rhombohedral C1 O1 V1 W1 (R3m)
functional: RPBE
E_f: -0.6 eV per atom

tetragonal Hf1 Nb1 Si2 (P4/mmm)
functional: DFT-PBEsol
E_f: -0.4 eV per atom

hexagonal Ge1 Si1 W2 (P-6m2)
functional: DFT-PBE
E_f: 0.1 eV per atom

orthorhombic Cu2 Ta1 Ti1 (Pmmm)
functional: PET-OMat-S (machine-learned potential)
E_f: 0.0 eV per atom

tetragonal As3 Ga1 In2 (I-4m2)
functional: PET-OMAD-S (machine-learned potential)
E_f: -0.2 eV per atom

Pt2Si3 (P-3m1)
functional: DFT-PBEsol
E_f: -0.4 eV per atom

cubic Cu3 I1 O1 (Pm-3m)
functional: PBEsol+D3(BJ)
E_f: -0.1 eV per atom

rhombohedral Ag2 Sn1 (R-3m)
functional: DFT (r2SCAN)
E_f: 0.1 eV per atom

TaAl (P-3m1)
functional: DFT (r2SCAN)
remark: doubtful: it includes the strain energy of another functional's geometry
E_f: 0.0 eV per atom
experiment: TaAl (phase not stated): formation enthalpy -19.2 kcal/mol (298 K)

AlB2-type vanadium diboride
functional: DFT (r2SCAN)
E_f: -0.8 eV per atom
experiment: formation enthalpy -48.7 kcal/mol (298 K)

trigonal Ag1 Cu2 Rh1 (P3m1)
functional: DFT (r2SCAN)
E_f: 0.1 eV per atom

hexagonal N3 Ta2 V1 (P-6m2)
functional: PET-OMat-S (machine-learned potential)
E_f: -1.2 eV per atom

cubic F2 Pb1 (Fm-3m)
functional: DFT-PBEsol
E_f: -2.4 eV per atom
experiment: formation enthalpy -676.13 kJ/mol (beta)

cubic NaO4Cl (F-43m)
functional: MACE-MPA-0 (machine-learned potential)
E_f: -0.6 eV per atom
experiment: NaO4Cl (Cmcm): formation enthalpy -383.3 kJ/mol (298.15 K, evaluated thermochemical table)

trigonal Li2 Mg1 O2 (P-3m1)
functional: DFT (LDA)
E_f: -2.5 eV per atom

trigonal Si1 Ta1 Ti1 (P3m1)
functional: DFT (r2SCAN)
E_f: -0.1 eV per atom